Simulation summary

DFT (PBEsol) gives zinc-blende AlAs (space group F-43m) (+3% uniaxial strain along [110]) (remark: without LO-TO splitting) an ω_max(Γ) of 352 cm⁻¹. Experiment gives unstrained AlAs (zinc blende, F-43m) a highest zone-centre phonon of 363 cm⁻¹ (Raman). sX-LDA gives BaC₂ (space group C2/c, no. 15) (in the unit cell of SrC₂) a theoretical electronic band gap of 2.06 eV. optPBE-vdW gives WAlS₄ (space group Cmmm, no. 65) (applied [100]–[001] shear of +1.8%) a softest optical mode frequency at q = 0 (negative if unstable) of -143.1 cm⁻¹. r2SCAN+D3(BJ) predicts that SrThBr₆ (space group C2/m, no. 12) has a theoretical smallest valence-to-conduction band gap at the same k-point of 4.329 eV. SCAN gives Cs2SeN2 (space group R-3m) an electron effective mass of 1.11 m0. RPA@r2SCAN gives TiRhCu2 (space group I4/mmm) a formation energy per atom of -0.38 eV/atom. r2SCAN+rVV10 gives SnWS₄ (space group Cm, no. 8) (remark: without LO-TO splitting) an ω_max(Γ) of 399 cm⁻¹. DSH+SOC predicts that Rb₂AgTlI₄ (space group P2/m, no. 10) (in the unit cell of Rb₂KTlI₄) has a theoretical smallest valence-to-conduction band gap at the same k-point of 4.799 eV.